| compound | symmetry | system | method | remark | result | measured |
|---|---|---|---|---|---|---|
| intermetallic Zr₂Co | I4/mcm, no. 140 | - | DFT (LDA) | - | volume per atom 17.1 Å^3/atom | volume 18.62 Å³/atom (diffraction) |
| SrRu₂Ge₂ (strontium ruthenium germanide) | I4/mmm, no. 139 | - | DFT-r2SCAN | - | ρ_0λ along c 28.37 10⁻¹⁶ Ω m² | - |
| Na₂MgZrSe₄ (sodium magnesium zirconium selenide) | P2/m, no. 10 | -0.5% biaxial strain in the (010) plane | DFT-PBEsol | - | computed lowest direct band-gap energy E_dir 0.619 eV | - |
| ordered PbS₀.₂₅Se₀.₅Te₀.₂₅ | R3m, no. 160 | - | DFT-HSE06 | doubtful | electron effective mass 0.15 m_e | - |
| BeSn₂ZnTe₄ (beryllium tin zinc telluride) | C2/m, no. 12 | - | PET-MAD-S 1.6 (machine-learned potential) | - | Hill-averaged shear modulus G_H 21.91 GPa; Young's modulus E in the Hill approximation 57.13 GPa; polycrystalline Poisson's ratio ν (Hill average) 0.303; polycrystalline longitudinal elastic wave velocity v_l 3.466 km/s; speed of sound (shear waves, polycrystal) 1.841 km/s; Debye temperature from elastic wave velocities 205.7 K | - |
| K₂ThBr₆ (potassium thorium bromide) | P3̄1m, no. 162 | - | rVV10 | - | volume per atom 38.9 Å^3/atom | - |
| ordered LiMg₀.₅Zn₀.₅Sb | P4̄m2, no. 115 | - | DSH | - | computed band gap 1.51 eV | - |
| InBr (indium bromide) | Cmcm, no. 63 | on the lattice of InI | DD-RSH-CAM | - | computed lowest direct band-gap energy E_dir 2.880 eV | unstrained InBr (Cmcm): smallest direct gap 2.33 eV (2 K, polarised reflection) |
| 1T-HfSe₂ | - | -3.6% biaxial strain in the (0001) plane, other dimensions held | HSE06+D3(BJ) | - | computed band gap 0.52 eV | unstrained HfSe2 (P-3m1): band gap 1.1 eV |
| intermetallic MgNbPt₂ | P4/mmm, no. 123 | - | DFT (LDA) | doubtful | electronic DOS in a window of about ±0.2 eV centered on the Fermi energy 0.406 states/eV per atom; avg. Fermi velocity v_F 5.795 10⁵ m/s | - |
| intermetallic Sc₃Ru₂Pt | Cmmm, no. 65 | - | DFT-r2SCAN | - | room-temperature resistivity 5.5 μΩ cm | - |
| BeNaAgSiSe₄ | I4̄, no. 82 | - | TM | - | computed lowest direct band-gap energy E_dir 1.750 eV | - |
| ordered Mg₀.₄Cd₀.₆Te | I4̄m2, no. 119 | - | r²SCAN+D3(BJ) | - | static dielectric constant κ 9.0 | - |
| AgAuCl4 | C2/c | -2% biaxial strain in the (001) plane | PET-OMAD-S+D3(BJ) (machine-learned potential) | without LO-TO splitting | highest phonon wavenumber at q = 0 (without LO–TO splitting) 354 cm-1 | - |
| intermetallic Li₂PdGa | F4̄3m, no. 216 | - | DFT-PBEsol | - | volume per atom 13.6 Å^3/atom | - |
| intermetallic SnCu | R3̄m, no. 166 | - | DFT-PBEsol | - | electronic DOS in a window of about ±0.2 eV centered on the Fermi energy 0.356 states/eV per atom; avg. Fermi velocity v_F 12.54 10⁵ m/s; ħω_p (directional average) 9.343 eV; ω_p (basal plane) 10.10 eV; ω_p ∥ c 7.608 eV; direction-averaged resistivity scaling figure of merit (ρ_0λ) 7.554 10⁻¹⁶ Ω m² | - |
| TaRu₅Si₄ (tantalum ruthenium silicide) | P4/mmm, no. 123 | -1.5% biaxial strain in the (110) plane | GAM | doubtful | total energy per atom referenced to zero strain 9.929 meV per atom | - |
| ordered Mg₀.₅Hg₀.₅S | P3m1, no. 156 | +2.25% uniaxial strain along [1-100] | DFT-r2SCAN | - | lowest q = 0 optical phonon frequency ν_opt (minus sign if imaginary) 21.38 cm-1 | - |
| chalcopyrite CdSnAs₂ | - | +0.8% biaxial strain in the (110) plane | DFT (LDA) | - | volume per atom 27.4 Å^3/atom | - |
| Hf₂SnSe₆ (hafnium tin selenide) | R3̄, no. 148 | - | rVV10 | - | lowest q = 0 optical phonon frequency ν_opt (minus sign if imaginary) 38.40 cm-1 | - |
| NbW | Fd-3m | -1% uniaxial strain along [001] | rSCAN | - | electronic DOS in a window of about ±0.2 eV centered on the Fermi energy 0.630 states/eV per atom; avg. Fermi velocity v_F 7.447 10⁵ m/s; total energy per atom referenced to zero strain 1.632 meV per atom; stress along the uniaxial loading direction (positive for tension) -2.913 GPa | - |
| ordered Hf₀.₇₅Zr₀.₂₅GeSb | I4mm, no. 107 | at 4 GPa | DFT (LDA) | - | computed band gap 0.00 eV | - |
| Ge₂Zn₃O₅ | Cm, no. 8 | - | DFT-PBEsol | - | speed of sound (shear waves, polycrystal) 1.823 km/s; Debye temperature from elastic wave velocities 256.0 K | - |
| Sr3CaSe8 | P2 | +0.8% uniaxial strain along [001] | DFT-PBEsol | without LO-TO splitting | highest phonon wavenumber at q = 0 (without LO–TO splitting) 231 cm-1 | - |
| BaMg2Au | R3m | - | MACE-MPA-0 (machine-learned potential) | - | elastic stiffness constant C44 11.70 GPa; polycrystalline Poisson's ratio ν (Hill average) 0.289; polycrystalline longitudinal elastic wave velocity v_l 2.968 km/s; speed of sound (shear waves, polycrystal) 1.617 km/s; Debye temperature from elastic wave velocities 171.3 K | - |
| Cd2Hg3S2Te3 | R3m | - | DFT (LDA) | without LO-TO splitting | highest phonon wavenumber at q = 0 (without LO–TO splitting) 284 cm-1 | - |
| WMoSe4 | Cm | at 6 GPa | r²SCAN+D3(BJ) | - | volume per atom 18.7 Å^3/atom | - |
| Sr₂CuO₃ (strontium copper oxide) | Immm, no. 71 | +2% biaxial strain in the (010) plane, other dimensions held | DFT-HSE06 | without LO-TO splitting | highest phonon wavenumber at q = 0 (without LO–TO splitting) 515 cm-1 | - |
| RbGaGeBr₆ | P312, no. 149 | - | MACE-MPA-0 (machine-learned potential) | - | E_f -1.08 eV/atom | - |
| Sn5CdSe6 | C2/m | - | SCAN+rVV10 | doubtful: it includes the strain energy of another functional's geometry | E_f -0.40 eV/atom | - |
| KLuSe₂ (potassium lutetium selenide) | P3̄m1, no. 164 | -1% biaxial strain in the (10-10) plane | r²SCAN+D3(BJ)-ATM+SOC | - | computed band gap 2.22 eV | - |
| Cs₂NaAsBr₂Cl₄ | I4/mmm, no. 139 | - | r²SCAN-L | doubtful: the cell and its end members may not have kept one structure | alloy formation enthalpy from the Fm3̄m parent compounds Cs₂NaAsBr₆ and Cs₂NaAsCl₆ 5.761 meV per atom | - |